BaSrZr2O6 (space group P4/mmm) by DFT (LDA) -> mass density 6.013 g cm⁻³, mean nearest-neighbor separation 2.216 angstrom, unit-cell edge length a 4.112 angstrom, lattice constant c 8.222 angstrom, mean bond length between the Zr site and its 6 nearest neighbours 2.056 angstrom
MoSb2 (space group Pnnm), with the lattice vectors of CrSb2 by TPSS -> density of electronic states g(E) within roughly 0.2 eV on either side of the Fermi level 0.781 states/eV per atom
Ge5Si2C (space group P3m1) by DFT (LDA) -> unit-cell edge length a 3.755 angstrom, lattice constant c 12.36 angstrom, mass density 4.746 g cm⁻³, mean nearest-neighbor separation 2.216 angstrom, smallest first-neighbour distance of germanium 2.242 angstrom, distance from germanium to the furthest atom in its first coordination sphere 2.442 angstrom
La2Cu2I (space group P-6m2) by PET-OMat-S (machine-learned potential) -> atomic volume 27.7 Å³ per atom
monoclinic Ag2CO3 by DFT-r2SCAN (remark: without LO-TO splitting) -> highest phonon wavenumber at q = 0 (without LO–TO splitting) 1515 1/cm
NaCl, uniaxially strained by +1% along [001] by DFT-PBEsol -> atomic volume 22.0 Å³ per atom; vs experiment: unstrained NaCl (Fm-3m): volume = 22.43 Å³/atom (298 K, diffraction)
hexagonal La2O3 (space group P-3m1), -4.5% biaxial strain in the (11-20) plane by DFT-PBEsol (remark: without LO-TO splitting) -> highest phonon wavenumber at q = 0 (without LO–TO splitting) 460 1/cm; vs experiment: unstrained La2O3 (P-3m1): highest zone-centre phonon = 408 cm⁻¹ (single crystal, Raman spectroscopy)
MnNiAs2 (space group P-3m1), -1.2% biaxial strain parallel to (0001) by optB88-vdW (remark: not the ground state) -> density of electronic states g(E) within roughly 0.2 eV on either side of the Fermi level 0.572 states/eV per atom, mean Fermi speed 4.725 10⁵ m/s, spin polarisation of the electronic states near the Fermi level -24.01 %, maximum local spin moment 2.441 μB
alpha-NaAlO2 (space group R-3m) by GW (G0W0 from PBEsol) -> calculated VBM–CBM gap 7.36 eV
BaGd2PbO5 (space group P4/mbm) by PBE+U -> net magnetization 1.56 μB/atom
GaAlWO6 (space group P-421m), +0.5% biaxial strain parallel to (001) by DFT-PBE -> atomic volume 10.4 Å³ per atom
InGaSe2, sheet by DFT (LDA) (remark: doubtful) -> conduction band minimum below the vacuum level 4.55 eV
Sr3Zr2SnO9 (space group P4/mmm) by rigid-ion Morse (force field) -> minimum optical phonon frequency ω_min at the Γ point (imaginary modes negative) 70.55 1/cm
Sn4S7Se (space group R3m) by revTPSS -> effective mass of electrons 0.43 m_0
LiPbBi (space group F-43m) by DFT-PBEsol -> minimum optical phonon frequency ω_min at the Γ point (imaginary modes negative) 93.27 1/cm
HfPtS4 (space group P2/m), uniaxially strained by +2% along [100] by MACE-MPA-0+D3(BJ) (machine-learned potential) -> atomic volume 20.2 Å³ per atom